Simulation summary

- BaCrH$_6$Ru (P4$_2$/mmc, #131): DFT-r2SCAN calculated E$_{gap}$ 0.21 eV
- VMoO3 (R-3): r2SCAN+U net magnetic moment μ 0.00 μB per atom
- Lu$_6$O$_{13}$Sr$_4$ (P2$_1$/m, #11): an estimate of Eu²⁺'s light (r2SCAN+U ΔSCF and a learned potential's force constants, scaled to measurement) predicted 5d → 4f emission energy E$_{em}$ of Eu²⁺ 1.18 eV
- lithium aluminate (I-42d, #122): HSE06, on the structure from HSE06, of the electrons alone HSE06 refractive index 1.619, HSE06 birefringence 0.017; vs measured: LiAlO2 (orthorhombic, Pna21): refractive index 1.615 (at 589 nm, greatest principal value)
- AgGa$_2$ITe$_3$ (Cm, #8): DFT-r2SCAN mass per unit volume 5.36 g/cm3, decomposition energy ΔE$_d$ (compound minus competing phases) 21 meV/atom, E$_{coh}$ 2.77 eV per atom
- Cl$_6$Cs$_2$Th (Fm-3m, #225): DFT-PBE formation energy -2.22 eV per atom; vs measured: Cl6Cs2Th (P-3m1): formation enthalpy -2128 kJ/mol (298 K, solution calorimetry in hydrochloric acid)
- copper(II) phosphate (P-1, #2): DFT-r2SCAN formation energy -1.67 eV per atom; vs measured: formation enthalpy -2231.4 kJ/mol (298 K)
- CrMgN$_2$ (I-42d, #122): DFT-PBE net magnetic moment μ 0.48 μB per atom
- Cr$_2$O$_8$Ti (C2/m, #12), no spin: DFT-r2SCAN mass per unit volume 3.02 g/cm3, E$_{coh}$ 5.26 eV per atom
- BeHgS$_4$Si (I-4, #82): r2SCAN+rVV10 atomic volume 20.0 A^3/atom
- LiLuSeTe (P-3m1, #164): r2SCAN+rVV10 calculated E$_{gap}$ 0.92 eV
- Cs3SbF6 (Fm-3m): DFT-PBE mass per unit volume 4.04 g/cm3, decomposition energy ΔE$_d$ (compound minus competing phases) 57 meV/atom, E$_{coh}$ 3.75 eV per atom
- C$_2$LaRh (Amm2, #38): DFT-r2SCAN modulus of elasticity in shear 68 GPa, tensile modulus 177 GPa
- MnOs (Pm-3m, #221): DFT-r2SCAN mass per unit volume 15.13 g/cm3, E$_{coh}$ 5.73 eV per atom, DOS(E$_F$) 0.43 per eV per atom
- O$_6$ReSr$_2$Zr (P2$_1$/c, #14): DFT-r2SCAN formation energy -2.95 eV per atom
- MnBr$_2$·2H$_2$O (C2/m, #12): r2SCAN+U+rVV10 largest atomic magnetic moment 4.20 μB, volume magnetization μ$_{0M}$ 0.00 T, energy gain of the FM state over the most stable alternative spin configuration -3 meV per magnetic atom